DFT results

## ordered Mg0.5Zn0.5S (P3m1, No. 156)
HSEsol results
calculated bandgap: 3.6 eV

## Ag2 Li1 Rb1 Te2 (P-3m1, No. 164)
TASK results
calculated bandgap: 1.8 eV

## Ba7 N2 Sb3 (I4/mmm, No. 139)
SG4 results
calculated bandgap: 0.0 eV

## Co1 Cu1 Rb1 Te2 (I-4m2, No. 119), on the lattice of RbCuMnTe2
PBEsol+DMFT results
calculated bandgap: 1.7 eV

## Co1 Nb1 Ru2 (Pmm2, No. 25)
HSE results
calculated bandgap: 0.0 eV

## Al3 As4 Ga2 P1 (Imm2, No. 44), on the lattice of In2Al3PAs4
r2SCAN+rVV10 results
calculated bandgap: 1.3 eV

## TaNiGa (P-62m)
HSE results
calculated bandgap: 0.0 eV

## Cs2InBiI6 (R3)
GGA-PBEsol results
calculated bandgap: 0.4 eV

## Hg2 Pb3 S5 (I4/mmm, No. 139)
HSE results
calculated bandgap: 0.7 eV

## Pt1 S1 Se1 (R3m, No. 160), R3m order with 50% unlike pairs
r2SCAN+D3(BJ) results
calculated bandgap: 0.5 eV

## S1 Se5 Sn3 (Cm, No. 8), on the lattice of Pt3SSe5
rev-vdW-DF2 results
calculated bandgap: 0.0 eV
observed: unstrained S1 Se5 Sn3 (alloy, P-3m1): optical gap 1.41 eV (300 K, piezoreflectance)

## Ba2 O6 Sn1 Ti1 (P4/mmm, No. 123), -0.75% uniaxial strain along [001]
r²SCAN results
calculated bandgap: 2.3 eV

## Bi1 Cs1 Na2 (Fm-3m, No. 225)
HSE results
calculated bandgap: 0.6 eV

## Co8 Sn1 (I4/mmm, No. 139), spins alternating (001) planes
MGGAC results
calculated bandgap: 0.0 eV

## Al1 Pd2 Y1 (P6_3/mmc, No. 194), +2% biaxial strain in the (0001) plane, other dimensions held
r²SCAN results
calculated bandgap: 0.0 eV

## CV2 (Pbcn)
GGA-PBEsol results
calculated bandgap: 0.0 eV
observed: VC0.5 (alloy, orthorhombic, Pbcn): band gap 0 eV (a metal, no gap)

## C18H16O4S2 (P21/c)
HSE06+D3 results
calculated bandgap: 3.5 eV

## Mo1 O8 W1 Zr1 (Cm, No. 8)
evGW@r2SCAN results
calculated bandgap: 5.5 eV

## In5Ga2Sb7 (R3m)
GGA-PBEsol results
calculated bandgap: 0.0 eV

## B2 Ge1 Mn1 O6 (R-3, No. 148), spins alternating (10-10) planes
HISS results
calculated bandgap: 6.5 eV

## Au4 Mn2 Ni3 (C2/m, No. 12)
GGA-PBEsol results
calculated bandgap: 0.0 eV

## Cu1 Hf1 Zr2 (P4/mmm, No. 123)
GGA-PBEsol results
calculated bandgap: 0.0 eV

## MgVBr6 (R-3), +1.5% biaxial strain in the (0001) plane
HSEsol results
remark: doubtful: the run may have ended in a false, metastable or unconverged electronic or spin state
calculated bandgap: 0.0 eV

## Ag1 Cu3 (P4/nmm, No. 129)
WC results
calculated bandgap: 0.0 eV